compound, space group, case, functional, theoretical electronic band gap [eV], observed
Hf3ZrO8, Pmm2, -, HSE06@PBE, 6.41, -
Ru4PbSi3, R3, -, BLYP, 0.00, -
vacancy-ordered double perovskite cesium tin(IV) chloride, -, -3% biaxial strain in the (110) plane, HSE06@PBE, 3.88, "unstrained Cs2SnCl6 (Fm-3m): optical gap = 4.89 eV (powder, diffuse reflectance)"
orthorhombic CoWP, "Pnma, orthorhombic", -, PBE, 0.00, -
hexagonal ordered Sc₀.₅Al₀.₅Fe₂N, "P6̄m2, hexagonal", on the lattice of ScTi4AlN2, PBEsol, 0.00, -
tetragonal ordered Hf₀.₅Zr₀.₅O₂, "I4̄m2, tetragonal", -, PBEsol, 4.01, -
MgO, P42/mnm, -2% uniaxial strain along [001], GW (G0W0@PBEsol), 5.71, "unstrained MgO (rock-salt, Fm-3m): band gap = 7.8 eV (approximate)"
RuMnSe4, Cmmm, -, PBEsol, 0.00, -
Ga2SeS, R3m, -, HSE06@PBE, 1.87, -
orthorhombic BAl₃As₄, "Amm2, orthorhombic", -, PBEsol, 0.39, -
rutile magnesium fluoride, "P4₂/mnm, tetragonal", -4.5% uniaxial strain along [100], HSE06@PBE, 9.42, unstrained MgF2 (P42/mnm): band gap = 12.2 eV
MgSnO2, P4mm, -, HSE06@PBE, 2.25, -